First-principles data

CaGa2P2 (No. 194) by DFT-r2SCAN => mean atomic volume 20.9 Å3/atom
Mg4Al3Cr4SbS16(0 0 1) slab (No. 10) by DFT-r2SCAN (remark: may be polar) => surface formation energy 0.77 J m-2
Zr3TaSe8 (No. 166) by DFT-r2SCAN (remark: the magnetic order is undecided) => magnetic moment per atom 0.00 μ_B/atom
CrHf15O32 (No. 1) by DFT-HSE06 => theoretical energy gap 2.92 eV
Bi4Ta2O11 (No. 2) by DFT-r2SCAN => m*_e along the lightest axis 1.57 m_e, m*_e along the heaviest axis 20.76 m_e, electron density-of-states effective mass 4.43 m_e, interband spacing to the next-higher band at the electron band edge 0.15 eV, minimum CB to CB+1 separation ΔE_min around the CBM 0.01 eV, abs(E_c↑ − E_c↓) 0.00 eV
YTiSbO6 (P312), (10-11) surface by r²SCAN+rVV10 => surface formation energy 1.27 J m-2
CdBeTe2 (No. 33) by r²SCAN+rVV10 => crystallographic density D_x 5.61 g cm⁻³, ΔE vs. competing phases 17 meV/atom, cohesive energy per atom 3.01 eV/atom
Ni5Si2 (P4/mmm), (101) surface, no spin by DFT-r2SCAN => surface formation energy 2.15 J m-2
HoCuAl(0001) slab (No. 189) by DFT-r2SCAN => surface formation energy 1.62 J m-2
beta1-Cu3Al (Fm-3m) by DFT-r2SCAN => mean atomic volume 12.0 Å3/atom
Ga4SnSb2Te (No. 121), neutral point defect V_Ga by r²SCAN+rVV10 => net magnetic moment of the vacancy supercell relative to the pristine supercell 0.00 Bohr magnetons
CuGeAsS (No. 160) by r²SCAN+rVV10 => elongation ratio of the Wulff shape 1, equilibrium morphology flatness 1.43, percentage area of the main crystallographic form in the equilibrium habit 35 %, weighted surface energy of the Wulff shape 0.69 J m-2, formation energy of a 5 nm nanoparticle -0.148 eV/atom, sphericity (Wulff construction) 0.90
NaIrO3 (Cmcm), (011) surface by DFT-PBEsol => work function 5.28 eV
YbAgGe(20-21) slab (No. 189) by DFT-r2SCAN => surface formation energy 1.10 J m-2
Y3Hf4N8 (No. 12), neutral point defect V_N, N-rich limit by DFT-r2SCAN => defect formation enthalpy ΔH_f 3.39 eV
calcium metagermanate perovskite (No. 62), point defect H_i by r²SCAN, against HSE06's band edges => H⁺ interstitial formation energy at the valence band edge -1.36 eV
Ca3Si2P4(1 4 1) slab (No. 14) by DFT-r2SCAN => surface formation energy 0.73 J m-2
Hf5Sn3(10-10) slab (No. 193) by DFT-r2SCAN => non-dissociative CH4 adsorption energy with the r2SCAN functional -0.12 eV
LaRuSi3(1 0 0) slab (No. 107) by DFT-r2SCAN => work function 3.97 eV
Zr5O2(1 1 2) slab (No. 15) by DFT-r2SCAN => work function 3.64 eV
L11 PdAg(02-21) slab by r²SCAN+rVV10 => surface formation energy 1.71 J m-2
RhCd7Zn8Sn16Sb32 (No. 81) by r²SCAN+rVV10 => mean atomic volume 32.4 Å3/atom
Sr4LaO(BO3)3(1 3 0) slab (No. 8) by DFT-r2SCAN (remark: with the H2O split) => adsorption energy of H2O at a cation site -1.91 eV, E_ads(H2O) − E_ads(NH3) on a metal or metalloid ion -0.76 eV
zinc-blende ZnS (No. 216) by DFT-HSE06 => mean atomic volume 20.0 Å3/atom [experimental value: volume = 19.09 Å³/atom (diffraction)]
ZnIn2SnP4 (No. 82) by DFT-HSE06 => enthalpy of formation -0.30 eV/atom
HfCo2B2 (I4/mmm), (001) surface by DFT-r2SCAN => adsorption energy E_ads of O at the r2SCAN level -2.09 eV
calcium iridate (No. 63), neutral point defect V_O by DFT-r2SCAN => net magnetic moment of the vacancy supercell relative to the pristine supercell 0.43 Bohr magnetons
TiNb3Sn2C2(0001) slab (No. 156) by RPBE => E_ads(O) from RPBE -2.823 eV
Co3GaSnS2 (No. 166) by DFT-HSE06 => theoretical energy gap 0.42 eV
FePd4 (P4/mmm) by DFT-r2SCAN => mean atomic volume 14.5 Å3/atom
Li2Pb2S3 (No. 164) by r²SCAN+rVV10 => bulk modulus B_0 52 GPa
Be2SnSiAs4(1 1 0) slab (No. 82) by r²SCAN+rVV10 => surface formation energy 1.04 J m-2